Calculated properties

- zinc sulphate (Pnma, #62), -1% (100) biaxial strain: PET-MAD-S 1.6 (machine-learned potential) cell volume per atom 11.3 A^3/atom [observed: unstrained ZnSO4 (Pnma): volume 11.55 Å³/atom (diffraction)]
- Gd2Mg2Sb6Sr3 (Pbam, #55): PBE+U largest on-site spin moment 6.920 μ_B